Computed values

PBE+D3(BJ) predicts that α-bismuth monoiodide (+3.6% shear deformation between [010] and [100]) has a computed smallest direct gap of 0.526 eV. Experimentally, BiI (C2/m) has a band gap of 0.17 eV (roughly, a direct gap, at 80 K, by angle-resolved photoemission, on a single crystal).
PBEsol predicts that rhombohedral ordered In$_{1.5}$Ga$_{0.5}$O$_{3}$ in R3 ((0001) plane strained biaxially by +1%) has a computed smallest direct gap of 1.358 eV.